Computed values

Formula  Symmetry  experiment  Functional  Remark  Volume [Å³ per atom]
α-ThSi2-type lanthanum disilicide  I41/amd, No. 141  -  DFT-LDA  -  20.6
layered LiVO2  R-3m, No. 166  -  r2SCAN+U  -  8.9
kesterite Cu2ZnGeS4  I-4  -  DFT (PBEsol)  -  18.2
rock-salt rubidium fluoride  -  volume 22.43 Å³/atom (diffraction)  rVV10  -  22.3
Fe2B2O5  P-1  -  revPBE+D3  D3 may have made this false  9.8
orthorhombic CsBi3Se5  Pnma, No. 62  volume 32.86 Å³/atom (293 K, diffraction)  r2SCAN+rVV10  -  32.3
indium monoantimonide-I  -  volume 33.98 Å³/atom (diffraction)  vdW-DF-cx  -  34.9
tetragonal La10OSe14  I41/acd, No. 142  volume 26.52 Å³/atom (153 K, diffraction)  HSE06 hybrid DFT  -  26.8
B1 columbium carbide  -  volume 11.16 Å³/atom (diffraction)  MS2  -  11.1
rhombohedral thallium bismuth ditelluride (TlBiTe2)  R-3m, No. 166  -  r2SCAN+D3  -  34.8
alpha-hexaboron monoxide  -  volume 7.37 Å³/atom (diffraction)  PBE0  -  7.3
tetragonal Ag3CuS2  I41/amd, No. 141  volume 18.41 Å³/atom (diffraction)  RPBE  -  21.4
cubic barium nickel tungstate (Ba2NiWO6)  Fm-3m, No. 225  volume 13.11 Å³/atom (diffraction)  PBE+U  -  13.6
half-Heusler yttrium platinum antimonide  -  volume 23.05 Å³/atom (diffraction)  DFT (PBE)  -  24.2
rhombohedral YbFe2O4  R-3m, No. 166  volume 12.33 Å³/atom (diffraction)  r2SCAN+D3  -  12.1
hexagonal tungsten monocarbide  P-6m2, No. 187  volume 10.38 Å³/atom (diffraction)  r2SCAN meta-GGA  -  10.4